Q: What does r²SCAN+rVV10 give for K6OTe2 (space group Fm-3m)?
A: The weighted surface energy of the Wulff shape is 0.23 J/m^2, the flatness of the equilibrium crystal habit is 1, the particle elongation (Gibbs–Wulff construction) is 1 and the E_f of a 5 nm nanoparticle is -1.151 eV per atom.

Q: What does DFT-r2SCAN give for the (113) surface of Pd12InBi3 (space group P4/mmm)?
A: The E_surf is 1.06 J/m^2.

Q: What does r²SCAN+rVV10 give for Sc11Nb3O24 (space group P1)?
A: The G-modulus is 82 GPa and the modulus of elasticity is 214 GPa.

Task: estimate the DFT (LDA) result for the (01-11) surface plane of Hf3TaAl2C2 (space group P3m1).
Answer: E_surf 2.46 J/m^2

Q: What does DFT-HSE06 give for Ga24WB7N32 (space group P1)?
A: The calculated electronic band gap is 1.26 eV.

Task: estimate the DFT-r2SCAN result for Tm3Mg2Al (space group P4/mmm).
Answer: volume per atom 24.8 A^3/atom

Task: estimate the DFT-HSE06 result for normal spinel MgGa2O4.
Answer: calculated smallest direct gap 5.14 eV

Task: estimate the a search for surface states (r²SCAN) result for orthorhombic LaInO3 (space group Pnma) (remark: may differ on a face or cut of like energy).
Answer: calculated energy depth to which empty surface states extend into the bandgap 0.56 eV, calculated energy by which filled surface states extend into the bandgap 0.18 eV and calculated combined extension of occupied and unoccupied surface states into the gap 0.73 eV

Task: estimate the DFT-r2SCAN result for CdGa2S4 (space group C2/m).
Answer: G-modulus 16.5 GPa and modulus of elasticity 41.6 GPa

Q: What does DFT-r2SCAN give for the (001) surface plane of Mg2AgIn (space group P4/mmm)?
A: The E_surf is 0.69 J/m^2.

Task: estimate the r²SCAN+U (on a learned potential's structures, which DFT didn't relax again where its forces were small, with any size correction from that potential's own relaxations) result for zircon-type GdVO4.
Answer: interstitial H migration barrier along the lowest-energy path 0.36 eV

Q: What does DFT-r2SCAN give for the (101) surface plane of FeAl (space group P4/mmm)?
A: The E_surf is 1.80 J/m^2.

Task: estimate the r²SCAN+U result for a sodium interstitial defect in pyrochlore Lu2Ru2O7.
Answer: interstitial sodium binding energy -0.93 eV, insertion voltage for a single Na atom -0.93 V, partial atomic volume of a single added Na atom 11.5 Å³ and change in total magnetization of the cell upon insertion of one Na atom 1 μ_B

Task: estimate the DFT-r2SCAN result for Y3Ni2Ge3 (space group Cmcm).
Answer: E_f -0.88 eV per atom

Q: What does r²SCAN+rVV10 give for the (112) surface of BaAu2Zn2 (space group P4/nmm)?
A: The work function φ is 3.21 eV.

Q: What does DFT-r2SCAN give for Ca2Pt4GaGe3 (space group P-4m2)?
A: The E_f is -0.87 eV per atom.

Task: estimate the r²SCAN+rVV10 result for orthorhombic perovskite LaCrO3.
Answer: bulk modulus K 192 GPa
When LaCrO3 (Pnma) is measured, the bulk modulus is 188 GPa (high-pressure neutron powder diffraction at room temperature).

Q: What does DFT (LDA) give for Pt5Be4Cd (space group P4/mmm)?
A: The G-modulus is 94 GPa and the modulus of elasticity is 248 GPa.

Task: estimate the r²SCAN+rVV10 result for SmGaSb2 (space group C2221) (remark: 4f moments left out).
Answer: net magnetic moment μ 0.00 μ_B/atom

Q: What does DFT-r2SCAN give for the (131) surface plane of CrB-type VB?
A: The work function φ is 3.79 eV.

Q: What does DFT-r2SCAN give for Ca4Rh7Sb6 (space group Im-3m)?
A: The E_f is -0.83 eV per atom.

Q: What does r²SCAN+rVV10 give for Ca3Al3N5 (space group P-1)?
A: The bulk modulus K is 125 GPa.

Q: What does DFT-r2SCAN give for tetragonal Sr2NiWO6?
A: The G-modulus is 60 GPa and the modulus of elasticity is 159 GPa.

Task: estimate the r²SCANh result for Ca7Ag16MgSe16 (space group P-3m1).
Answer: mass per unit volume 5.97 g/cm3 and energy relative to competing phases 15 meV/atom

Q: What does DFT-r2SCAN give for the (011) surface plane of Sc4GaTe3 (space group P2/c)?
A: The work function φ is 3.47 eV.

Task: estimate the r²SCAN+U result for MgV4O10 (space group P-1).
Answer: bulk modulus K 73 GPa

Q: What does r²SCAN+rVV10 give for ThSc2Co (space group Cmcm)?
A: The E_f is -0.11 eV per atom.

Q: What does r²SCANh give for MgHgSn2(SO4)6 (space group R3)?
A: The net magnetic moment μ is 0.00 μ_B/atom.

Q: What does DFT-r2SCAN give for Ba7SrRu16O48 (space group P-31m)?
A: The maximum local magnetic moment is 1.38 μ_B and the magnetization is 0.00 T.

Q: What does DFT-r2SCAN give for a neutral nitrogen vacancy in Li2ThN2 (space group P-3m1) (N-rich)?
A: The formation energy is 4.41 eV.

Task: estimate the DFT-r2SCAN result for perovskite YMnO3.
Answer: spin-spiral stabilization energy relative to the most stable collinear configuration 0.0 meV per magnetic atom, magnitude of the spin-spiral wave vector q 0 ° per nm, angular deviation δθ from collinearity for the nearest twisted spin pair in the magnetic spiral 0.00 deg and relative reduction in the energy cost of a spin twist due to competing magnetic couplings 90 %

Q: What does DFT-r2SCAN give for the (011) surface of TiFe5 (space group Cmmm)?
A: The E_surf is 2.56 J/m^2.